{"formula": "cubic Mn3S4", "sg": "Fd-3m", "xc": "PBE", "N(E) within ~0.4 eV of EF [states/eV per atom]": 0.628, "spin polarisation in the vicinity of the Fermi level [%]": 52.44, "highest spin moment of any atom [Bohr magnetons]": 3.637}
{"formula": "orthorhombic silver ferrite (AgFeO2)", "sg": "Cmcm", "xc": "SevenNet-0 (machine-learned potential)", "remark": "doubtful", "mean atomic volume [Å^3/atom]": 12.9, "experiment": "AgFeO2 (R-3m): volume 12.39 Å³/atom (diffraction)"}
{"formula": "hexagonal zirconium monosulfide (ZrS)", "sg": "P6_3/mmc", "xc": "PBEsol", "N(E) within ~0.2 eV of EF [states/eV per atom]": 0.416}
{"formula": "W3MoO12", "sg": "I4mm", "case": "-3% biaxial strain in the (001) plane, other dimensions held", "xc": "PBEsol", "calculated minimum direct band gap [eV]": 0.335}
{"formula": "hexagonal SSeSn", "sg": "P6_3mc", "case": "(0001) in-plane biaxial strain of +0.75%", "xc": "PBE0@PBE", "calculated Eg [eV]": 1.98, "experiment": "SSeSn (alloy, P-3m1): band gap 1.59 eV (nanostructure, diffuse reflectance)"}
{"formula": "trigonal HgPbSe2", "sg": "P3m1", "xc": "r2SCAN", "electron effective mass m* [m_e]": 0.15}
{"formula": "Ba2BiTaO6", "sg": "P4/mmm", "xc": "PBE", "unit cell dimension a [Å]": 4.331, "lattice constant c [Å]": 8.725, "crystallographic density Dx [g/cm3]": 7.719, "average nearest-neighbor distance ⟨dNN⟩ [Å]": 2.273, "minimum first-shell distance around Ba [Å]": 3.052, "maximum distance from Ba to its first-shell neighbors [Å]": 3.096}
{"formula": "MoSe6W2", "case": "two-dimensional (2D) nanosheet", "xc": "LDA", "electron affinity χ [eV]": 3.84}
{"formula": "E-phase NiSiTi", "case": "(001) in-plane biaxial strain of +2%", "xc": "LDA", "mean atomic volume [Å^3/atom]": 12.7, "experiment": "unstrained NiSiTi (Pnma): volume 13.19 Å³/atom (diffraction)"}
{"formula": "rhombohedral Br3Cl3CsPtTl", "sg": "R3m", "xc": "HSE06@PBE", "calculated minimum direct band gap [eV]": 2.749}
{"formula": "monoclinic NbO5V", "sg": "Cm", "case": "(001) in-plane biaxial strain of -2.4%", "xc": "PBEsol", "mean atomic volume [Å^3/atom]": 12.7}
{"formula": "monoclinic ordered NiSi0.25Ge0.75", "sg": "Pm", "case": "uniaxial strain ∥ [001]: +1%", "xc": "PBEsol", "maximum distance from Si to its first-shell neighbors [Å]": 2.437, "⟨ε⊥⟩ [%]": -0.318}
{"formula": "SnO", "sg": "Pmn21", "xc": "LDA", "calculated Eg [eV]": 1.36, "experiment": "SnO (P4/nmm): band gap 0.7 eV"}
{"formula": "SnSiO4", "sg": "F-43m", "xc": "PBEsol+U", "mean atomic volume [Å^3/atom]": 22.4}
{"formula": "tetragonal ordered Zn0.5Cd0.5Te", "sg": "P4/mmm", "xc": "SCAN", "N(E) within ~0.2 eV of EF [states/eV per atom]": 0.450, "⟨vF⟩ [10⁵ m/s]": 5.054}
{"formula": "cobalt aluminate spinel", "case": "(001) in-plane biaxial strain of +3.6%", "xc": "rigid-ion Morse (force field)", "min. optical phonon freq. at Γ (imag. as negative) [cm^-1]": 174.7}